Simulation summary

GAG (Gd₃Al₅O₁₂) (P3̄m1)
functional: hybrid DFT (HSE06)
volume: 11.3 Å³/atom

SrGa2BiAs (C2/m)
functional: r2SCAN+rVV10
remark: with spin-orbit coupling
energy above competing phases: 77 meV/atom

Co2Be9Si (P-4m2)
functional: DFT (r2SCAN)
shear modulus: 182 GPa
Young's modulus: 401 GPa

antimony(III) fluoride (SbF₃) (Cm), nonmagnetic calculation
functional: r2SCAN+rVV10
volume: 14.7 Å³/atom
experimental value: SbF3 (Ama2): volume 16.76 Å³/atom (diffraction)

bilayer Ruddlesden-Popper Sr₃Mo₂O₇
functional: DFT (r2SCAN)
shear modulus: 75 GPa
Young's modulus: 195 GPa

LiTi₃CN₃ (Pm3̄m)
functional: DFT (r2SCAN)
formation energy: -1.38 eV/atom

Ti₂Mn₄AlSi(110) slab (P4/mmm)
functional: DFT (r2SCAN)
surface energy: 1.76 J/m2

La₂GeTe₄ (Cmcm)
functional: r2SCAN+rVV10
formation energy: -1.34 eV/atom